Crystal	Space group	Method	net magnetization [μB per atom]	expt.
P4Se3S3Br6	No. 146	r²SCAN+D4	0.0	-
CaAl2Sb2O7	No. 155	r2SCAN meta-GGA	0.0	-
K3LaF6	P21/c	DFT (PBE)	0.0	-
triiron silicide	No. 225	r2SCAN meta-GGA	1.6	saturation moment per atom 1.2 μB (saturation magnetization)
Ni2TiS4	No. 12	r2SCAN meta-GGA	0.0	-
rubidium oxide	No. 164	r²SCAN+rVV10	0.0	-
LiSrAs	P63/mmc	r²SCAN+rVV10	0.0	-
Tl2BiInS4	No. 15	r²SCAN+rVV10	0.0	-
chromium arsenate	No. 109	DFT (PBE)	0.0	-
Tl2Ag2TeS	No. 11	r²SCAN+rVV10	0.0	-
Ba2ZnF6	No. 139	PBE0	0.0	-
KCu3Te3	No. 12	r²SCAN+rVV10	0.0	-
Li2PtH4	No. 123	DFT (PBEsol)	0.0	-
C3H3S2I	No. 42	r²SCAN+D4	0.0	-
LiCaGdSn	No. 216	r2SCAN meta-GGA	0.0	-
KNiRuF6	No. 1	r2SCAN meta-GGA	0.1	-
KInO2	No. 166	r2SCAN meta-GGA	0.0	-
Ir3PtB4	No. 194	r2SCAN meta-GGA	0.0	-
Mg2NiGa	No. 216	DFT (PBE)	0.0	-
RbAcTi2O6	C2221	r2SCAN meta-GGA	0.0	-
Na2NiRuO6	No. 14	r²SCAN+U	0.0	-
CaHg2	No. 227	DFT (PBE)	0.0	-
Rb2AgFeCl6	No. 12	r²SCAN+rVV10	0.0	-
rock-salt germanium selenide	-	r2SCAN meta-GGA	0.0	-